Computed values

Q: What does r2SCAN meta-GGA give for AuCu3-type ThSn3 in Pm-3m?
A: The ρ(300 K) is 17.8 uOhm cm.

Q: What does r2SCAN meta-GGA give for Ti$_{3}$Au$_{2}$C$_{2}$ in #166?
A: The ρ(300 K) is 38.3 uOhm cm.

Q: What does r2SCAN meta-GGA give for AcSi$_{3}$ in #194?
A: The ρ(300 K) is 23.9 uOhm cm.

Q: What does r2SCAN meta-GGA give for WRh$_{3}$ in #194?
A: The ρ(300 K) is 21.5 uOhm cm.

Task: estimate the GGA-PBEsol result for ordered Hf$_{0.25}$Zr$_{0.75}$Os in #139.
Answer: ρ(300 K) 3.9 uOhm cm

Task: estimate the r2SCAN meta-GGA result for Sc$_{3}$Sb$_{2}$S in #164.
Answer: ρ(300 K) 40.0 uOhm cm

Q: What does GGA-PBEsol give for KBe$_{2}$Sb$_{2}$ in #139?
A: The ρ(300 K) is 33.0 uOhm cm.

Task: estimate the GGA-PBEsol result for KCu$_{10}$Se$_{2}$ in #123.
Answer: ρ(300 K) 17.7 uOhm cm

Task: estimate the GGA-PBEsol result for Th$_{2}$PPo in #166.
Answer: ρ(300 K) 26.6 uOhm cm

Q: What does r2SCAN meta-GGA give for MAX-phase V$_{2}$GeC?
A: The ρ(300 K) is 29.2 uOhm cm.
Experimentally, it has a resistivity of 36 μΩ cm (300 K).

Q: What does GGA-PBEsol give for NiRuBe$_{2}$ in #225?
A: The ρ(300 K) is 9.9 uOhm cm.

Q: What does r2SCAN meta-GGA give for Sn$_{4}$As$_{3}$ in #166?
A: The ρ(300 K) is 24.1 uOhm cm.
As measured, it has a resistivity of 34 μΩ cm (single crystal, in the basal plane, 300 K, four-probe).

Q: What does GGA-PBEsol give for LiCu2P2 in I4/mmm?
A: The ρ(300 K) is 9.9 uOhm cm.

Q: What does r2SCAN meta-GGA give for Sc$_{5}$N$_{4}$S in #166?
A: The ρ(300 K) is 27.2 uOhm cm.

Task: estimate the r2SCAN meta-GGA result for TiNbS$_{2}$ in #187.
Answer: ρ(300 K) 19.3 uOhm cm

Task: estimate the GGA-PBEsol result for LaIrIn$_{5}$ in #123.
Answer: ρ(300 K) 13.9 uOhm cm

Task: estimate the GGA-PBEsol result for HfZrC2 in P4/mmm.
Answer: ρ(300 K) 15.6 uOhm cm

Task: estimate the r2SCAN meta-GGA result for Rh$_{6}$Sn$_{5}$B$_{2}$ in #189.
Answer: ρ(300 K) 19.3 uOhm cm

Q: What does r2SCAN meta-GGA give for MgZnSi in #216?
A: The ρ(300 K) is 79.0 uOhm cm.

Q: What does GGA-PBEsol give for rock-salt VC in Fm-3m?
A: The ρ(300 K) is 28.1 uOhm cm.
When it is measured, the resistivity is 60 μΩ cm (295 K, handbook value).

Task: estimate the r2SCAN meta-GGA result for KCu$_{2}$BeS$_{3}$ in #25.
Answer: ρ(300 K) 102.5 uOhm cm

Q: What does GGA-PBEsol give for OsB in P-6m2?
A: The ρ(300 K) is 7.6 uOhm cm.

Q: What does GGA-PBEsol give for BaRhIrP$_{2}$ in #119?
A: The ρ(300 K) is 32.4 uOhm cm.

Task: estimate the r2SCAN meta-GGA result for CrB-type scandium monosilicide in #63.
Answer: ρ(300 K) 17.9 uOhm cm
In the lab, it shows a resistivity of 30 μΩ cm (293 K).